* C2SiW (P3m1): PET-MAD-S 1.6 (machine-learned potential) bulk modulus 235 GPa
* ordered Cd0.5Zn0.5S (11-20) surface (P3m1), 5.9 Å thick film: GGA-PBEsol calculated smallest direct gap 2.283 eV
* CCrHf2N2 (P3m1): GGA-PBEsol calculated band gap 0.00 eV
* rutile titanium(IV) oxide (100) surface, 6.9 Å thick film: MACE-MPA-0+D3(BJ) (machine-learned potential) surface energy 1.09 J/m2; vs measured: TiO2 (rutile, P42/mnm): mean surface energy = 2.2 J/m² (calorimetry)
* TiAlGa2O6 (R3): r²SCAN (remark: doubtful: it includes the strain energy of another functional's geometry) energy of mixing from TiAl3O6 and TiGa3O6 in the R3 structure 2.296 meV/atom
* Al6GaP7 (Cm), neutral antisite Al on the P sublattice (site 7 of 7), pure-element reservoirs, 42-atom supercell: GGA-PBEsol defect formation energy 4.34 eV
* ordered K0.5Na0.5Al0.5Ga0.5Te2 (I222): GGA-PBEsol volume 29.5 Å³/atom
* niobium diarsenide (NbAs2) (C2/m), (100) surface, 4.1 Å thick film: GGA-PBEsol surface energy 1.26 J/m2
* GeS2Sb2Te2 (R3m), sheet, 1L: LDA (remark: doubtful: it includes the strain energy of another functional's geometry) energy of formation -0.16 eV/atom
* Ge2Se2SnTe (P3m1): GGA-PBE calculated band gap 0.41 eV
* B1 lanthanum monophosphide: PET-OMAD-S (machine-learned potential) volume 26.9 Å³/atom; vs measured: volume = 27.34 Å³/atom (diffraction)
* ordered Zr0.5Ti0.5SSe (P-3m1), neutral vacant Ti site, calculated in a cell of 24 atoms: PBE+D3(BJ) mean outward shift of the defect site's first shell of neighbours 0.049 Å, largest shift of a host atom 0.104 Å
* monostrontium ruthenate (SrRuO3) (Cmcm), N-for-O substitution (5-fold site), 8.33% N doping: GGA-PBEsol density of states within about 0.4 eV of the Fermi level 0.580 states/eV per atom
* sodium hexachloroniobate(V) (NaNbCl6) (P2_1/c), sheet, 1L: r2SCAN+D3(BJ) electron affinity 5.38 eV
* AgAl (Pm): GGA-PBEsol density of states within about 0.4 eV of the Fermi level 0.313 states/eV per atom
* ordered ZnSe0.8Te0.2 (100) surface (I-4m2), 4.1 Å thick film: LDA ionization energy 5.58 eV